compound  space group  case  functional  remark  result  experiment
magnesium metagermanate  R32, No. 155  -  PBEsol  doubtful  harmonic mean of the directional hole effective masses 2.489 m_e  -
Na₂ScCl₅  P4/mmm, No. 123  -  WC  -  calculated band gap E_g 3.05 eV  -
dihafnium nitride  P3̄m1, No. 164  -  HSEsol  -  calculated band gap E_g 0.00 eV  -
VFe  Pm3̄m, No. 221  -  PET-OMat-S (machine-learned potential)  -  E_f -0.13 eV/atom  -
La₃Au₃SbAs₂H₃  R3, No. 146  -  HSE06  -  calculated band gap E_g 0.69 eV  -
BaZrCo2  P4/mmm  -  MACE-MPA-0 (machine-learned potential)  -  E_f 0.18 eV/atom  -
ordered Ba₀.₂₅Ca₀.₇₅O  P4/mmm, No. 123  -  HSE06  -  calculated lowest direct bandgap 3.401 eV  -
La₄Ti₂MgZnN₂  I4/mmm, No. 139  -  PBEsol  -  incompressibility 75 GPa  -
V₂Cu₃Ir₃  P6̄m2, No. 187  -  PBEsol  -  incompressibility 267 GPa  -
Fr2AgYBr2Cl4  I4/mmm  -  TM  -  conduction-band effective mass 0.34 m_e  -
β-dialuminium titanium pentaoxide  Cmcm, No. 63  -0.75% biaxial strain in the (100) plane  PBEsol  -  strain energy 1.040 meV/atom; mean in-plane stress σ_∥ (positive = tensile) -2.208 GPa  -
Ga₂Te₄S  C2/m, No. 12  -  r2SCAN+D3(BJ)  -  conduction-band effective mass 0.35 m_e  -
LaYAg2  P4/mmm  -  PET-OMat-S (machine-learned potential)  without LO-TO splitting  maximum zone-center phonon frequency (no LO-TO splitting) 129 cm⁻¹  -
TiVC  R-3m  -  HISS  -  calculated band gap E_g 0.00 eV  -
TiRuNiAl  P4mm, No. 99  -  OFR2  -  E_f -0.68 eV/atom  -
antiperovskite Mg₃NBi  -  -  LDA  -  harmonic mean of the directional hole effective masses 0.113 m_e; G_H 63.64 GPa; Young's modulus E in the Hill approximation 152.2 GPa; C11 152.0 GPa; C12 48.95 GPa  -
HfAg₅  P4/mmm, No. 123  +2% biaxial strain in the (001) plane, other dimensions held  HSE06  -  calculated band gap E_g 0.00 eV  -
Pd9Mg2Zn  P-3m1  -  PET-MAD-S 1.6 (machine-learned potential)  -  E_f -0.43 eV/atom  -
Ti3Mo3IrCu  R3  -  HSE06  -  DOS within ~0.2 eV of E_F 0.549 states/eV per atom  -
Pb4SSe2Te  P4/mmm  +1% biaxial strain in the (001) plane  HSE06  -  calculated lowest direct bandgap 0.642 eV  -
Mg4SSe3  Pm-3m  +1.6% uniaxial strain along [110]  DSH  -  calculated band gap E_g 2.96 eV  -
barium nickel trioxide  P6₃mc, No. 186  -1.5% uniaxial strain along [11-20]  PBEsol  -  lattice constant a 5.587 angstrom; lattice constant c 4.790 angstrom; mass density 6.322 g cm⁻³; mean nearest-neighbour distance 2.045 angstrom; min. Ba–1NN distance 2.760 angstrom; distance from barium to the furthest atom in its first coordination sphere 3.491 angstrom  unstrained BaNiO3 (P63mc): a = 5.631, c = 4.808 Å (diffraction)
LuHOSe  P2₁/m, No. 11  -  MACE-MPA-0+D3(BJ) (machine-learned potential)  -  E_f -2.13 eV/atom  -
La₃YP₄  Pm3̄m, No. 221  -  r2SCAN  -  calculated band gap E_g 0.00 eV  -
MgAl₂Se₄  I4̄, No. 82  -  PBEsol  -  lowest zone-centre optic mode frequency (negative when imaginary) 78.81 cm⁻¹; average ε_∞ 5.703; mean phonon thermal conductivity κ_ph at a temperature of 300 K 5.928 W m⁻¹ K⁻¹; phonon thermal conductivity κ_ph in the plane normal to c at 300 K 5.328 W m⁻¹ K⁻¹; lattice thermal conductivity κ_L along c at 300 K 7.126 W m⁻¹ K⁻¹; lattice thermal conductivity (κ_xx + κ_yy + κ_zz)/3 at 300 K with one isotope per element 6.106 W m⁻¹ K⁻¹  -
IrIn₂  I4/mcm, No. 140  -  r2SCAN  -  orientationally averaged unscreened plasma frequency 6.515 eV; intraband plasma frequency ω_p (E ∥ ab) 7.042 eV; free-carrier plasma energy in the c direction 5.308 eV; directionally averaged resistivity–mean free path product 9.857 10⁻¹⁶ Ω m²; in-plane ρλ product 8.585 10⁻¹⁶ Ω m²; out-of-plane (c-axis) ρλ product 14.01 10⁻¹⁶ Ω m²  -
SrGeF6  R-3  -  PBEsol  -  ε_s 5.0  -
CaGe2O5  P-1  -  PET-OMat-S (machine-learned potential)  without LO-TO splitting  maximum zone-center phonon frequency (no LO-TO splitting) 807 cm⁻¹  -
SrAgSi₃  I4mm, No. 107  -  HSE06  -  lowest zone-centre optic mode frequency (negative when imaginary) 104.0 cm⁻¹  -
Ti2S  P-3m1  on the lattice of Zr2S  optB88-vdW  -  DOS within ~0.2 eV of E_F 0.669 states/eV per atom  -
Pt2IrCu3  P4/mmm  -  r2SCAN+D3(BJ)  -  calculated band gap E_g 0.00 eV  -
ordered HfTe₀.₇₅Se₀.₂₅  C2, No. 5  -  PET-OMat-S (machine-learned potential)  without LO-TO splitting  maximum zone-center phonon frequency (no LO-TO splitting) 205 cm⁻¹  -